Simulation summary

Within r²SCAN+rVV10, Au3 Bi1 Pd4 Pt2 (Imm2) is found to have a cell volume per atom of 16.4 Å³ per atom.
PbH6C2P2O6 (P63) was studied in r²SCAN+rVV10, where its cell volume per atom equals 12.7 Å³ per atom.
Within r2SCAN, C26 Sc6 Ti21 (R-3m) is found to have a cell volume per atom of 10.9 Å³ per atom.
In the lab, Fe2TiSn (Fm-3m) shows a volume of 13.96 Å³/atom (diffraction). Within r²SCAN+rVV10, Heusler Fe2TiSn (Fm-3m) is found to have a cell volume per atom of 14.2 Å³ per atom.
Within r²SCANh, Mg11 O48 Pt1 W12 (P2) is found to have a cell volume per atom of 10.9 Å³ per atom.
F1 Si3 Sr5 (I4/mcm) was studied in r2SCAN, where its cell volume per atom equals 28.5 Å³ per atom.
Li2PrBO4 (I-42m) was studied in r2SCAN, where its cell volume per atom equals 9.7 Å³ per atom.
Pt4AlTe4Br3 (P-3m1) was studied in r²SCAN+rVV10, where its cell volume per atom equals 30.4 Å³ per atom.
Within r2SCAN, Au2 Cu1 Zr6 (P-62m) is found to have a cell volume per atom of 20.5 Å³ per atom.
Ir1 O3 Sb1 (R-3) was studied in r²SCAN+rVV10, where its cell volume per atom equals 15.0 Å³ per atom.
H8 K2 Zn3 (P4bm) was studied in r2SCAN, where its cell volume per atom equals 13.6 Å³ per atom.
Within HSE06, Cu2 Sc1 Se3 Te1 Y1 (P3m1) is found to have a cell volume per atom of 23.7 Å³ per atom.
Within r2SCAN, Al4 La3 (Cmcm) is found to have a cell volume per atom of 28.2 Å³ per atom.
Pt2SnSi (P21/m) was studied in PBEsol, where its cell volume per atom equals 17.4 Å³ per atom.
Within r2SCAN, CaCoSi2 (Pbcm) is found to have a cell volume per atom of 16.4 Å³ per atom.
Within r2SCAN, Al8 Re5 (I4/mmm) is found to have a cell volume per atom of 14.3 Å³ per atom.